DFT results

* PbPdYb (P-62m), (10-10) slab, 20.3 Å thick film: DFT-HSE06 computed band gap 0.00 eV
* MoSSe (Pnnm), 2D slab, 3-layer slab: HSE06+D3 computed band gap 1.73 eV [experiment: MoSSe (P3m1): optical gap = 1.78 eV (film, 1 layer, 0 K, photoluminescence of the neutral exciton)]
* Na2ZrCl6 (R-3): evGW0@r²SCAN computed band gap 6.84 eV
* Sn3InIr2Ca2 (Cm): HSE12s computed band gap 0.00 eV
* InCuTe2 (Pmn21), (100) slab, 11.0 Å thick film: DFT-PBEsol computed band gap 0.49 eV [experiment: bulk InCuTe2 (I-42d): band gap = 0.95 eV]
* Ca2MgSe3 (Immm): DFT-PBEsol computed band gap 2.13 eV
* Al3Ga2PAs4 (R3m), (11-20) slab, 6.0 Å thick film: HISS computed band gap 1.20 eV
* Au4MgCa2Sr (R-3m): DFT-HSE06 computed band gap 0.00 eV
* Sb2SeTe2 (P21/m): HSE12s computed band gap 0.44 eV [experiment: Sb2SeTe2 (R-3m): band gap = 0.34 eV (296 K, optical transmission)]
* TaTi (P4/mmm), (110) slab, 8.2 Å thick film: DFT-PBEsol computed band gap 0.00 eV
* MoO3 (P4/nmm): DFT-HSE06 computed band gap 0.79 eV [experiment: MoO3 (Pnma): band gap = 2.9 eV]
* SrMgAg5 (I-4m2), (100) surface, 10.8 Å film: MS-B86bl computed band gap 0.00 eV
* RuCr2V3 (P4/mmm): DFT-HSE06 computed band gap 0.00 eV
* VRb2F2Cl4 (C2/m), (110) slab, 11.2 Å thick film: HSEsol computed band gap 3.08 eV
* Zn6Cu2Mn (C2/m), (001) slab, 11.3 Å thick film: DFT-r2SCAN (remark: not the ground state) computed band gap 0.00 eV
* LaCo2Zn5, (010) film, about 7 Å thick (on the ordered crystal's own axes): HSEsol computed band gap 0.00 eV
* Ca3SrGe2 (Pmc21): DFT-HSE06 computed band gap 0.84 eV
* WTa2TeS5 (Cm): rev-vdW-DF2 computed band gap 0.00 eV
* HgMgI2 (R-3m), (11-20) slab, 12.3 Å thick film: optPBE-vdW computed band gap 1.68 eV
* Ag2FeLa5 (Pbam), (010) slab, 12.2 Å thick film: HISS+SOC computed band gap 0.00 eV
* MgSrGe (Pnma), (001) slab, 4.2 Å thick film: HISS computed band gap 0.66 eV
* Sn2Nb (I4/mmm), (100) slab, 7.3 Å thick film: DFT-HSE06 computed band gap 0.00 eV [experiment: bulk Sn2Nb (Fddd): band gap = 0 eV (a metal, no gap)]
* RuTaO4 (I41md), (110) slab, 7.2 Å thick film: DFT-HSE06 (remark: doubtful) computed band gap 1.08 eV
* BiSn2Ga2 (P4/mbm), (100) slab, 8.5 Å thick film: r²SCAN+SOC computed band gap 0.00 eV
* Ti2Pt2In, (100) film, about 7 Å thick (on the ordered crystal's own axes), with Pd for the outermost Pt: DFT-HSE06 computed band gap 0.00 eV
* Ta2FeS6 (Cm): HSE06+D3 computed band gap 1.93 eV
* Bi2Sn4P (R-3m), (10-11) slab, 11.0 Å thick film: r²SCAN+rVV10 computed band gap 0.00 eV
* wolframite-type WMgO4 (P2/c): DFT-r2SCAN computed band gap 3.73 eV [experiment: band gap = 4.06 eV (wolframite, monoclinic)]
* Ag2Pd5Sc, film, in (100) orientation,, ~8 Å slab cut parallel to {110} of the tetragonal parent structure, with Zn occupying the outermost Ag sites: DFT-HSE06 computed band gap 0.00 eV
* InHgCsCl6 (P312): DFT-PBEsol computed band gap 2.87 eV
* FeLaGe2 (P21/m): HISS computed band gap 0.00 eV
* Ti2Ru (I4/mmm): DFT-PBEsol computed band gap 0.00 eV